First-principles data

trigonal WMoSe3Te (P3m1, no. 156), biaxial ε_∥ = -1.2%, (0001) plane by r²SCAN+D3(BJ) => a 3.316 Å, c 26.78 Å, crystallographic density D_x 8.390 g/cm^3, average nearest-neighbor distance 2.556 Å, minimum first-shell coordination distance d_min of Mo 2.520 Å, longest Mo–X distance (X = first-shell neighbor) 2.693 Å
orthorhombic Sc3Mn2Sn7 (Cmmm, no. 65) by PBE => a 4.809 Å, unit-cell edge length b 27.57 Å, c 4.226 Å
tetragonal Sn2GeSi (P-4m2, no. 115), -1% strain applied along the [110] axis by r2SCAN => a 4.281 Å, c 6.070 Å, crystallographic density D_x 5.047 g/cm^3, average nearest-neighbor distance 2.617 Å, minimum first-shell coordination distance d_min of Si 2.609 Å, longest Si–X distance (X = first-shell neighbor) 2.609 Å
trigonal GaAlNP (P3m1, no. 156), biaxial ε_∥ = -2%, (0001) plane by PBEsol => a 3.388 Å, c 5.864 Å, crystallographic density D_x 4.036 g/cm^3, average nearest-neighbor distance 2.044 Å, minimum first-shell coordination distance d_min of P 2.222 Å, longest P–X distance (X = first-shell neighbor) 2.377 Å
tetragonal MnFeNi6 (P4/mmm, no. 123), biaxial ε_∥ = +2.4%, (001) plane by PBE => a 5.147 Å, c 3.465 Å, crystallographic density D_x 8.374 g/cm^3, average nearest-neighbor distance 2.503 Å, minimum first-shell coordination distance d_min of Ni 2.494 Å, longest Ni–X distance (X = first-shell neighbor) 2.610 Å
orthorhombic W2TiVO8 (Immm, no. 71), biaxial ε_∥ = +2.4%, (001) plane by PBE (remark: not the ground state) => a 5.899 Å, unit-cell edge length b 6.806 Å, c 6.801 Å, crystallographic density D_x 7.231 g/cm^3, average nearest-neighbor distance 1.984 Å, minimum first-shell coordination distance d_min of V 1.919 Å
WMoS4 (Pm), +2.25% biaxial strain in the (001) plane by PBE+D3(BJ) => a 5.589 Å, unit-cell edge length b 3.226 Å, c 6.227 Å, crystallographic density D_x 6.324 g/cm^3, average nearest-neighbor distance 2.416 Å, minimum first-shell coordination distance d_min of Mo 2.417 Å
monoclinic H3TeCCl3 (P21/c, no. 14), +2% strain applied along the [010] axis by r²SCAN+D3(BJ) (remark: doubtful) => a 10.14 Å [lab value: H3TeCCl3 (P21/c): a = 10.307 Å (crystal structure determination, on the paper's own axes)]
tetragonal TaNbRu2 (P4mm, no. 99), at p = 4 GPa by PBEsol => a 3.014 Å, c 27.00 Å, crystallographic density D_x 12.89 g/cm^3, average nearest-neighbor distance 2.677 Å, minimum first-shell coordination distance d_min of Ta 2.631 Å, longest Ta–X distance (X = first-shell neighbor) 3.380 Å
hexagonal CrMoN2 (P63/mmc, no. 194) by PBE (remark: doubtful) => a 2.771 Å, c 10.94 Å, crystallographic density D_x 8.029 g/cm^3, average nearest-neighbor distance 2.071 Å
α-Si3N4 (P31c), +1.2% uniaxial strain along [0001] by PBE => a 7.788 Å, c 5.728 Å, crystallographic density D_x 3.097 g/cm^3, average nearest-neighbor distance 1.743 Å, minimum first-shell coordination distance d_min of Si 1.740 Å, longest Si–X distance (X = first-shell neighbor) 1.768 Å [lab value: unstrained Si3N4 (α, P31c): a = 7.748, c = 5.617 Å (polycrystal, X-ray diffraction), density = 3.18 g/cm³ (ceramic, sintered)]
rhombohedral CoNi2TeO6 (R3, no. 146), biaxial ε_∥ = -1.5%, (0001) plane by PBE => a 5.087 Å, c 14.19 Å, crystallographic density D_x 6.265 g/cm^3, average nearest-neighbor distance 2.001 Å, minimum first-shell coordination distance d_min of Te 2.000 Å, longest Te–X distance (X = first-shell neighbor) 2.024 Å
monoclinic Sn2Si3C5 (Cm, no. 8) by PBE => a 10.88 Å, unit-cell edge length b 3.284 Å, c 8.099 Å, crystallographic density D_x 5.019 g/cm^3, average nearest-neighbor distance 1.953 Å, β (conventional cell) 119.2 deg
tetragonal PbSiS4 (I-4, no. 82), at p = 1.5 GPa by PBEsol => a 5.381 Å, c 9.691 Å, crystallographic density D_x 4.303 g/cm^3, average nearest-neighbor distance 2.187 Å, minimum first-shell coordination distance d_min of Pb 2.525 Å, longest Pb–X distance (X = first-shell neighbor) 2.525 Å
monoclinic GeSi3 (P2/m, no. 10) by PBEsol => a 6.393 Å, unit-cell edge length b 3.878 Å, c 6.693 Å, crystallographic density D_x 3.140 g/cm^3, average nearest-neighbor distance 2.361 Å, β (conventional cell) 90.01 deg
orthorhombic ZrCrSi (Pnma, no. 62) by PBE => a 6.760 Å, unit-cell edge length b 3.497 Å, c 7.910 Å